Formula & Symmetry & System & measured & Method & Remark & Result \\
\hline
hexagonal-diamond Ge & - & biaxial ε_∥ = -2.4%, (10-10) plane & - & MACE-MPA-0+D3(BJ) (machine-learned potential) & - & softest optical mode frequency at q = 0 (negative if unstable) 70.79 cm-1 \\
W2N & P-31m & -2% biaxial strain in the (0001) plane & - & DFT-PBE & doubtful & E_strained − E_unstrained 8.902 meV atom⁻¹ \\
As2 Te3 & C2/m & +1.6% strain along [100], no Poisson relaxation & unstrained As2 Te3 (alpha, monoclinic, C2/m): band gap = 0.46 eV & HSE06@PBE & - & calculated minimum direct band gap 0.831 eV \\
ordered AuBr0.5Cl0.5 & I4_1md & - & - & SevenNet-0+D3(BJ) (machine-learned potential) & - & formation energy -0.21 eV/atom \\